Computed values

We ran PBEsol on WC-type niobium nitride and found that its heat of formation is -1.38 eV atom⁻¹. Experimentally, NbN (phase not stated) has a formation enthalpy of -59 kcal/mol (298 K).
When ZnGeO3 (zinc metagermanate) (Ibam) is calculated with r2SCAN (remark: doubtful: it includes the strain energy of another functional's geometry), the heat of formation is -1.70 eV atom⁻¹.
We ran PBEsol on Mn3CoIr2Ge6 (Cmmm) and found that its heat of formation is -0.14 eV atom⁻¹.
We ran PBEsol on RhCo4 (I4/m) and found that its heat of formation is 0.06 eV atom⁻¹.
We ran MACE-MPA-0 (machine-learned potential) on GeSn3O8 (R3m) and found that its heat of formation is -1.43 eV atom⁻¹.
When SnSi5Ge5C (Cm) is calculated with PET-OMat-S (machine-learned potential), the heat of formation is 0.12 eV atom⁻¹.
When LiSbS2 (P21/m) is calculated with PW91, the heat of formation is -0.68 eV atom⁻¹.
When a 2D slab of InSbSe3 (R3m) (1-layer) is calculated with PBE+D3(BJ), the heat of formation is -0.32 eV atom⁻¹.
We ran PBEsol on TaWGe2Si2 (Amm2) and found that its heat of formation is -0.29 eV atom⁻¹.
We ran PBEsol on RhNi2Al3 (C2/m) and found that its heat of formation is -0.79 eV atom⁻¹.
When LaY3O4I4 (I4mm) is calculated with vdW-DF-cx, the heat of formation is -3.10 eV atom⁻¹.
When SiC (P63/mmc) is calculated with r2SCAN+D3(BJ) (remark: doubtful: it includes the strain energy of another functional's geometry), the heat of formation is 0.49 eV atom⁻¹. When SiC (3C, F-43m) is measured, the formation enthalpy is -62.7 kJ/mol (298 K).
When a 2D slab of TiSnSe4 (C2/m) (1-layer) is calculated with PBE+D3(BJ), the heat of formation is -0.58 eV atom⁻¹.
We ran PBEsol on KAuO2 (potassium aurate) (P21/c) (remark: doubtful) and found that its heat of formation is -0.79 eV atom⁻¹.
We ran optB88-vdW on In2Ga3As5 (R3m) (remark: doubtful: it includes the strain energy of another functional's geometry) and found that its heat of formation is -0.25 eV atom⁻¹.
When ScGaN2 (P3m1) is calculated with PET-OMat-S (machine-learned potential), the heat of formation is -1.05 eV atom⁻¹.
When AuInSn (Amm2) is calculated with MACE-MPA-0 (machine-learned potential), the heat of formation is -0.20 eV atom⁻¹.
We ran PET-MAD-S 1.6 (machine-learned potential) on Sc2Pt3Si2 (Pbam) and found that its heat of formation is -1.26 eV atom⁻¹.
When BaSrTiO4 (I4mm) is calculated with SevenNet-l3i5 (machine-learned potential), the heat of formation is -3.00 eV atom⁻¹. In experiments on BaSrTiO4 (phase not stated), the formation enthalpy is -2276.1 kJ/mol.
When ScBiSb2Se3Te3 (Pm) is calculated with WC (remark: doubtful: it includes the strain energy of another functional's geometry), the heat of formation is -0.49 eV atom⁻¹.
When As2Se3 (C2/m) is calculated with PBE+D3(BJ), the heat of formation is -0.13 eV atom⁻¹. In experiments on As2Se3 (P21/c), the formation enthalpy is -86.11 kJ/mol (powder, 298.15 K, fluorine combustion calorimetry).
We ran r2SCAN+D3(BJ) on Ge2SeS3 (C2) (remark: doubtful: it includes the strain energy of another functional's geometry) and found that its heat of formation is -0.42 eV atom⁻¹.
When Hf3C2N (I4/mmm) is calculated with PBEsol, the heat of formation is -1.40 eV atom⁻¹.
When SiGe5P8 (Pm) is calculated with PET-OMAD-S (machine-learned potential), the heat of formation is 0.20 eV atom⁻¹.